{"compound": "monoclinic iron orthotantalate", "space_group": "P2₁/c", "method": "r2SCAN+U", "remark": "without LO-TO splitting", "highest-frequency Γ mode without LO–TO splitting [cm-1]": 872}
{"compound": "tetragonal GaSiSb", "space_group": "P4₁2₁2", "method": "r2SCANh", "remark": "without LO-TO splitting", "highest-frequency Γ mode without LO–TO splitting [cm-1]": 403}
{"compound": "orthorhombic BaSrZr₂S₆", "space_group": "Pmc2₁", "method": "r2SCANh", "remark": "without LO-TO splitting", "highest-frequency Γ mode without LO–TO splitting [cm-1]": 420}
{"compound": "rhombohedral LiAgTiO₃", "space_group": "R3c", "method": "DFT-HSE06", "remark": "without LO-TO splitting", "highest-frequency Γ mode without LO–TO splitting [cm-1]": 805}
{"compound": "tetragonal Li₅Al₃B₂Te₁₀", "space_group": "I4̄", "method": "B3LYP", "remark": "without LO-TO splitting", "highest-frequency Γ mode without LO–TO splitting [cm-1]": 498}
{"compound": "Bi25FeO39", "space_group": "P1", "method": "r2SCAN+U", "remark": "without LO-TO splitting", "highest-frequency Γ mode without LO–TO splitting [cm-1]": 647}
{"compound": "beta-bismuth orthotantalate", "method": "DFT-HSE06", "remark": "without LO-TO splitting", "highest-frequency Γ mode without LO–TO splitting [cm-1]": 929}
{"compound": "Li2YScCO2", "space_group": "R3m", "method": "DFT-r2SCAN", "remark": "without LO-TO splitting", "highest-frequency Γ mode without LO–TO splitting [cm-1]": 681}
{"compound": "tetragonal CuBe₄O₅", "space_group": "P4̄m2", "method": "r2SCAN+U", "remark": "without LO-TO splitting", "highest-frequency Γ mode without LO–TO splitting [cm-1]": 1061}
{"compound": "SrCaTa2Nb2O12", "space_group": "P2/c", "method": "r2SCANh", "remark": "without LO-TO splitting", "highest-frequency Γ mode without LO–TO splitting [cm-1]": 922}
{"compound": "Cs2HfGe3O9", "space_group": "P212121", "method": "r2SCANh", "remark": "without LO-TO splitting", "highest-frequency Γ mode without LO–TO splitting [cm-1]": 949}
{"compound": "rhombohedral Cs₂Rb₃KTa₂O₈", "space_group": "R3", "method": "PBE0", "remark": "without LO-TO splitting", "highest-frequency Γ mode without LO–TO splitting [cm-1]": 854}
{"compound": "wurtzite CuCl", "space_group": "P63mc", "method": "DFT-r2SCAN", "remark": "without LO-TO splitting", "highest-frequency Γ mode without LO–TO splitting [cm-1]": 265, "expt.": "CuCl (F-43m): highest zone-centre phonon = 166 cm⁻¹ (4.2 K, inelastic neutron scattering)"}
{"compound": "rhombohedral Rb₆BaSnNb₆O₂₁", "space_group": "R3", "method": "DFT-r2SCAN", "remark": "without LO-TO splitting", "highest-frequency Γ mode without LO–TO splitting [cm-1]": 830}
{"compound": "triclinic GeWO₅", "space_group": "P1̄", "method": "r2SCANh", "remark": "without LO-TO splitting", "highest-frequency Γ mode without LO–TO splitting [cm-1]": 990}
{"compound": "tetragonal Li₃Ta₃OS₂F₁₂", "space_group": "P4/n", "method": "r2SCANh", "remark": "without LO-TO splitting", "highest-frequency Γ mode without LO–TO splitting [cm-1]": 957}
{"compound": "tetragonal Zr₂TiO₆", "space_group": "P4₂/mnm", "method": "DFT-HSE06", "remark": "without LO-TO splitting", "highest-frequency Γ mode without LO–TO splitting [cm-1]": 801}
{"compound": "monoclinic tungstia", "space_group": "P2₁/c", "method": "DFT-r2SCAN", "remark": "without LO-TO splitting", "highest-frequency Γ mode without LO–TO splitting [cm-1]": 1071}
{"compound": "monoclinic Zn₄SiO₆", "space_group": "P2₁", "method": "DFT-r2SCAN", "remark": "without LO-TO splitting", "highest-frequency Γ mode without LO–TO splitting [cm-1]": 946}
{"compound": "aeschynite-type calcium metaniobate", "method": "DFT-r2SCAN", "remark": "without LO-TO splitting", "highest-frequency Γ mode without LO–TO splitting [cm-1]": 874, "expt.": "CaNb2O6 (Pbcn): highest zone-centre phonon = 904 cm⁻¹ (powder, FT-Raman at room temperature)"}
{"compound": "rhombohedral GeBrCl", "space_group": "R3m", "method": "DFT-r2SCAN", "remark": "without LO-TO splitting", "highest-frequency Γ mode without LO–TO splitting [cm-1]": 215}
{"compound": "monoclinic La₂BeO₄", "space_group": "P2₁/c", "method": "DFT-r2SCAN", "remark": "without LO-TO splitting", "highest-frequency Γ mode without LO–TO splitting [cm-1]": 817}
{"compound": "orthorhombic BaWNF₅", "space_group": "Pmn2₁", "method": "DFT-HSE06", "remark": "without LO-TO splitting", "highest-frequency Γ mode without LO–TO splitting [cm-1]": 1019}
{"compound": "monoclinic LiMgScWN₄", "space_group": "Pc", "method": "DFT-r2SCAN", "remark": "without LO-TO splitting", "highest-frequency Γ mode without LO–TO splitting [cm-1]": 880}